Calculated properties

1. NbTaNF7 [Ima2]: r2SCAN+rVV10 calculated density 4.92 g/cm^3, energy relative to competing phases 38 meV per atom, cohesive energy per atom 5.65 eV per atom
2. TcZr3Hf3Sb2 [P-62m]: DFT (r2SCAN) mean atomic volume 22 Å³/atom
3. CuNb6Ge [Pm-3]: linear response in PBEsol electron-phonon coupling constant 2.64
4. CdSr6H12Br2 [P-3]: DFT (r2SCAN) net magnetization 0.0 μB per atom
5. ZnLiI7 [P1]: DFT (r2SCAN) net magnetization 0.0 μB per atom
6. Sb2TeSe2 [P3m1]: rev-vdW-DF2 mean atomic volume 30 Å³/atom [experiment: Sb2TeSe2 (R3m): volume = 28.79 Å³/atom (diffraction)]
7. Li2SiCl6 [Fm-3m]: DFT (r2SCAN) calculated density 2.09 g/cm^3, energy relative to competing phases 317 meV per atom, cohesive energy per atom 3.14 eV per atom
8. Sr2NiCu3Ga2 [R3m]: r2SCAN+rVV10, from the Fermi surface mean plasma energy ħω_p 5.50 eV
9. L12 Al3Zr: phonons alone in PBEsol, at 300 K 300 K mean free path of conduction electrons 10.8 nm
10. SnGd2O2Br4 [P-3m1]: DFT (r2SCAN) mean atomic volume 26 Å³/atom
11. Au5Sr [F-43m]: DFT (r2SCAN) solar-weighted absorptance of a planar surface 40 %, −Re(ε)/Im(ε) at a wavelength of 633 nm 0.41, spectral reflectance at 633 nm 61 %, light transmittance τv of a layer of thickness 10 nm under daylight illumination 28 %, polarization contrast in reflectance at 633 nm 0 points, ratio of the second-largest to the largest principal plasma energy 1
12. CoNa2H5 [P4/mmm]: DFT (r2SCAN) heat of formation -0.2 eV per atom